DFT results

NiFe [R-3m] by LDA -> net magnetization 1.54 Bohr magnetons per atom [lab value: Fe0.5Ni0.5 (alloy, Fm-3m): saturation moment per atom = 1.69 μB (experimental value quoted from Swartzendruber et al.)]
Heusler VCo2Sn by SCAN -> net magnetization 0.75 Bohr magnetons per atom [lab value: saturation moment per atom = 0.3 μB (L2_1)]
L10 CoNi [P4/mmm], (110) facet, 10.3 Å thick by r²SCAN -> net magnetization 1.29 Bohr magnetons per atom
C1 Cr1 Te1 [Pmn2_1], (100) facet, 6.8 Å thick by AM05 -> net magnetization 0.67 Bohr magnetons per atom
VC [P-6m2] by r²SCAN -> net magnetization 0.40 Bohr magnetons per atom
CoPtPd4Ni2 intermetallic [R3m] by r²SCAN -> net magnetization 0.57 Bohr magnetons per atom
Ir2Co3 intermetallic [Immm], (001) facet, 19.4 Å thick by GGA-PBE -> net magnetization 1.07 Bohr magnetons per atom
NbV3Se8 [C2/m] by HSE -> net magnetization 0.35 Bohr magnetons per atom
RhCo2 intermetallic, (001) thin film, ~12 Å thick ({110} of the parent cubic lattice) by GGA-PBEsol -> net magnetization 1.32 Bohr magnetons per atom
CoNi3 intermetallic [P6_3/mmc], (0001) facet, 8.0 Å thick by GGA-PBEsol -> net magnetization 0.94 Bohr magnetons per atom
Ru4CoNiAl6 intermetallic [Cmmm], (010) facet, 18.5 Å thick by r²SCAN -> net magnetization 0.06 Bohr magnetons per atom
Ni2MnGa intermetallic [I4/mmm] by r²SCAN -> net magnetization 1.10 Bohr magnetons per atom [lab value: Ni2MnGa (Fm-3m): saturation moment per atom = 1.05 μB]
MnO (manganous oxide), (001) thin film, about 11 Å thick, with nickel in place of the outermost manganese by GGA-PBEsol -> net magnetization 1.61 Bohr magnetons per atom
hcp nickel [P6_3/mmc], (0001) facet, 8.2 Å thick by GGA-PBEsol -> net magnetization 0.64 Bohr magnetons per atom
ordered FeSe0.5Te0.5 [P-6m2], (11-20) facet, 3.9 Å thick by GGA-PBEsol -> net magnetization 0.68 Bohr magnetons per atom
FeCo2Pd intermetallic [P4mm], (110) facet, 7.5 Å thick by GGA-PBE -> net magnetization 1.68 Bohr magnetons per atom